{"formula": "FeLa2O6Si", "sg": "No. 123", "xc": "PBE", "density of states within about 0.2 eV of the Fermi energy [states/eV per atom]": 0.214, "spin polarization P close to the Fermi level [%]": -50.09, "max. atomic spin moment m_s [μ_B]": 2.297}
{"formula": "bcc V", "lab value": "shear modulus = 46.7 GPa (A2), Young's modulus = 136 GPa, C11 = 228 GPa (cubic, single crystal, 293 K), C12 = 119.1 GPa (cubic, single crystal, 200 K)", "xc": "LDA", "density of states within about 0.2 eV of the Fermi energy [states/eV per atom]": 1.655, "mean Fermi speed [10⁵ m/s]": 4.252, "modulus of rigidity (Hill average) [GPa]": 25.64, "Young's modulus (Voigt–Reuss–Hill average) [GPa]": 73.91, "elastic stiffness coefficient c11 [GPa]": 313.5, "elastic stiffness coefficient c12 [GPa]": 158.5}
{"formula": "HfRh3 intermetallic", "sg": "No. 221", "case": "at 12 gigapascals", "lab value": "HfRh3 (Pm-3m) at ambient pressure: melting point = 2278 K (quoted from Okamoto's review of the experimental Hf-Rh phase diagram)", "xc": "r²SCAN", "density of states within about 0.2 eV of the Fermi energy [states/eV per atom]": 0.737, "mean Fermi speed [10⁵ m/s]": 4.973, "melting temperature [K]": 2677}
{"formula": "silver copper germanide Ag5CuGe2", "sg": "No. 25", "case": "at the lattice parameters of Ag5CuSn2", "xc": "PW91", "density of states within about 0.2 eV of the Fermi energy [states/eV per atom]": 0.300}
{"formula": "platinum palladium silicide PtPdSi2", "sg": "No. 31", "case": "biaxial ε_∥ = +2%, (010) plane", "xc": "LDA", "density of states within about 0.2 eV of the Fermi energy [states/eV per atom]": 0.268, "total energy per atom referenced to zero strain [meV/atom]": 11.24, "mean in-plane stress σ_∥ (positive = tensile) [GPa]": 6.042}
{"formula": "CHf5N4", "sg": "No. 166", "xc": "LDA", "density of states within about 0.2 eV of the Fermi energy [states/eV per atom]": 0.277}
{"formula": "lithium gold germanide Li2AuGe", "sg": "No. 216", "xc": "LAK", "density of states within about 0.2 eV of the Fermi energy [states/eV per atom]": 0.251, "mean Fermi speed [10⁵ m/s]": 10.08}
{"formula": "titanium niobium chloride TiNbCl6", "sg": "No. 225", "case": "at the lattice parameters of ZrNbCl6", "xc": "RPBE", "density of states within about 0.2 eV of the Fermi energy [states/eV per atom]": 0.799}
{"formula": "AsGaInSb", "sg": "No. 156", "case": "biaxial ε_∥ = -0.8%, (10-10) plane", "xc": "RPBE", "density of states within about 0.2 eV of the Fermi energy [states/eV per atom]": 0.083}
{"formula": "ordered W0.5Mo0.5Ni", "sg": "No. 25", "case": "biaxial ε_∥ = +1.6%, (100) plane", "xc": "LAK", "density of states within about 0.2 eV of the Fermi energy [states/eV per atom]": 0.767, "total energy per atom referenced to zero strain [meV/atom]": 9.523, "mean in-plane stress σ_∥ (positive = tensile) [GPa]": 6.970}
{"formula": "alpha-Ti", "xc": "PBE", "density of states within about 0.2 eV of the Fermi energy [states/eV per atom]": 1.092, "E − E_bcc [meV/atom]": -111.2}
{"formula": "lanthanum chromium nickel oxide La2CrNiO6", "sg": "No. 225", "xc": "r2SCAN+rVV10", "density of states within about 0.2 eV of the Fermi energy [states/eV per atom]": 0.642, "spin polarization P close to the Fermi level [%]": 100, "max. atomic spin moment m_s [μ_B]": 2.399}